KTlGe$_2$H$_6$ in Pm, monoclinic by r2SCAN meta-GGA → bulk modulus B$_0$ 12 GPa
Sn$_3$Zr$_2$SSe$_9$ in P3m1, trigonal, ε_[11$\bar{2}$0] = +1.5%, uniaxial by rev-vdW-DF2 → V/N 25.7 A^3/atom
CaCdV$_2$O$_7$ in C2, monoclinic by PET-OMAD-S (machine-learned potential) → VRH shear modulus G 27.23 GPa, VRH Young's modulus 73.58 GPa, isotropic Poisson ratio (VRH) 0.351, polycrystalline longitudinal sound velocity 5.531 km s⁻¹, S-wave velocity of the polycrystalline material 2.649 km s⁻¹, Debye characteristic temperature from elastic data 365.8 K
Mo$_3$Pt$_5$ in Pmm2, orthorhombic, ε_[100] = +1.2%, uniaxial by SG4 → near-Fermi-level density of states (DOS, window half-width ≈ 0.2 eV) 0.886 states/eV per atom
PbCdSn$_2$Se$_4$ in Imma, orthorhombic by r2SCAN meta-GGA → V/N 26.8 A^3/atom
Li$_2$LaSi$_2$ in P4/mmm, tetragonal by TASK → near-Fermi-level density of states (DOS, window half-width ≈ 0.2 eV) 0.402 states/eV per atom
SbGa$_3$P$_2$As$_2$ in Cm, monoclinic by DFT-LDA → enthalpy of formation -0.10 eV atom⁻¹
Pb$_2$Cd$_2$S$_3$Se in R3m, rhombohedral by HSE06 hybrid DFT → calculated E$_g$ (direct) 1.612 eV
PdSiTe in Pca2$_1$, orthorhombic, +1% isotropic strain within the (100) plane by DFT (PBEsol) (remark: doubtful: the average over energy may be far from the value at the Fermi level itself, and can even change the other way) → near-Fermi-level density of states (DOS, window half-width ≈ 0.4 eV) 0.210 states/eV per atom
Sr3RuO6 in C2/m by PET-OMat-S (machine-learned potential) → V/N 15.0 A^3/atom
ordered Mg$_{0.8}$Zn$_{0.2}$S in R3m, rhombohedral, ε_[11$\bar{2}$0] = -0.75%, uniaxial by r2SCAN meta-GGA → calculated E$_g$ (direct) 3.295 eV
ScLuH2Br4 in P-62m by DD-r2SCANH → calculated electronic band gap 4.67 eV
MoNiB$_2$ in Pnma, orthorhombic by SevenNet-l3i5 (machine-learned potential) (remark: doubtful: it relaxed to a cell whose proportions differ from the given one's by over 8%) → bulk modulus B$_0$ 302 GPa
TeO$_2$ in C2/c, monoclinic by DFT (PBEsol) → calculated E$_g$ (direct) 3.511 eV [experiment: TeO2 (alpha-TeO2 (paratellurite), P41212): smallest direct gap = 3.79 eV (powder, diffuse reflectance spectroscopy)]
ordered AlP$_{0.8}$As$_{0.2}$ in R$\bar{3}$m, rhombohedral by TM → near-Fermi-level density of states (DOS, window half-width ≈ 0.2 eV) 0.283 states/eV per atom
NbV$_2$Se$_4$Te$_2$ in P3m1, trigonal, spins antiparallel between neighbouring (11$\bar{2}$0) planes by rev-vdW-DF2 → V/N 21.8 A^3/atom
CsLuCdTe$_3$ in Cmcm, orthorhombic by MACE-MPA-0 (machine-learned potential) → V/N 37.9 A^3/atom [experiment: volume = 36.40 Å³/atom (293 K, diffraction)]
Sr$_3$Al$_2$SnGe in Imm2, orthorhombic by DFT (PBEsol) → enthalpy of formation -0.52 eV atom⁻¹
C$_{14}$H$_6$Mn$_2$O$_6$ in P$\bar{1}$, triclinic, at a pressure of 6 GPa by r2SCAN+D3(BJ) (remark: doubtful) → directionally averaged hole effective mass (harmonic mean) 8.758 m0
LaAlTa2O8 in P2 by WC → calculated E$_g$ (direct) 3.792 eV
Ba$_5$AgZn$_4$ in P4/mmm, tetragonal by PET-MAD-S 1.6 (machine-learned potential) → VRH shear modulus G 13.92 GPa, VRH Young's modulus 35.47 GPa, elastic constant C$_{11}$ 42.79 GPa, elastic constant C$_{12}$ 17.68 GPa, elastic constant C$_{13}$ 18.05 GPa, elastic constant C$_{33}$ 42.77 GPa
Ta3Co2 in I4/mmm by MACE-MPA-0 (machine-learned potential) → VRH shear modulus G 69.05 GPa, VRH Young's modulus 185.7 GPa, elastic constant C$_{11}$ 292.5 GPa, elastic constant C$_{12}$ 189.6 GPa, elastic constant C$_{13}$ 145.7 GPa, elastic constant C$_{33}$ 261.4 GPa
C$_{10}$H$_6$Se$_2$ in P$\bar{1}$, triclinic, +1% isotropic strain within the (001) plane by rVV10 → V/N 11.8 A^3/atom [experiment: unstrained C10H6Se2 (P-1): volume = 12.25 Å³/atom (298 K, diffraction)]
Cd$_4$MgBeSe$_4$Te$_2$ in Pmm2, orthorhombic, at a pressure of 3 GPa by mTASK → calculated electronic band gap 2.50 eV
TlTaF8 in Amm2 by DFT (PBEsol) → optical transition energy (median) 8.019 eV
RbInBiH in R3m, rhombohedral by HSE12s → calculated E$_g$ (direct) 0.439 eV
Rb2LiI3Br6 in C2/m by CAM-B3LYP → calculated E$_g$ (direct) 5.888 eV
NF in P$\bar{1}$, triclinic by rev-vdW-DF2 → VRH shear modulus G 2.81 GPa, VRH Young's modulus 7.33 GPa, isotropic Poisson ratio (VRH) 0.307
InGa$_4$AlN$_6$ in P3, trigonal, ε_[0001] = -1%, uniaxial by r2SCAN meta-GGA → cell length a 5.613 angstrom, lattice constant c 5.183 angstrom, mass per unit volume 5.926 g cm⁻³, average nearest-neighbor distance 1.933 angstrom, d$_{min}$(In–first shell) 2.139 angstrom, longest In–neighbour distance in the first coordination sphere 2.169 angstrom
Ti$_8$Si$_2$C$_3$N in Cm, monoclinic, shear strain of +3% between the [001] and [010] directions by r2SCAN meta-GGA → average nearest-neighbor distance 2.167 angstrom, d$_{min}$(N–first shell) 2.073 angstrom, longest N–neighbour distance in the first coordination sphere 2.226 angstrom
BaSi$_4$O$_9$ in C2, monoclinic by HSE06 hybrid DFT → Debye characteristic temperature from elastic data 595.0 K
Ga$_4$BPAs$_4$ in Imm2, orthorhombic by DFT (PBEsol) (remark: doubtful: the gap is so narrow that the bands may be inverted) → directionally averaged hole effective mass (harmonic mean) 0.117 m0